{"compound": "In₂GaAlP₄", "space_group": "P3m1", "system": "at 8 GPa", "method": "PBEsol", "remark": "without LO-TO splitting", "highest phonon wavenumber at q = 0 (without LO–TO splitting) [cm^-1]": 479}
{"compound": "MgSc2Ti", "space_group": "P4/mmm", "method": "HSE06", "remark": "without LO-TO splitting", "highest phonon wavenumber at q = 0 (without LO–TO splitting) [cm^-1]": 265}
{"compound": "GeSi₃", "space_group": "I4̄2d", "system": "-3% uniaxial strain along [100]", "experimental value": "Si0.75Ge0.25 (diamond-type random alloy, Fd-3m): highest zone-centre phonon = 502 cm⁻¹ (film, 300 K, Raman scattering)", "method": "GFN1-xTB (tight binding)", "remark": "without LO-TO splitting", "highest phonon wavenumber at q = 0 (without LO–TO splitting) [cm^-1]": 446}
{"compound": "Sr₂MgSb₂", "space_group": "Cmc2₁", "system": "-2.4% uniaxial strain along [001], other dimensions held", "method": "PET-MAD-S 1.6 (machine-learned potential)", "remark": "without LO-TO splitting", "highest phonon wavenumber at q = 0 (without LO–TO splitting) [cm^-1]": 258}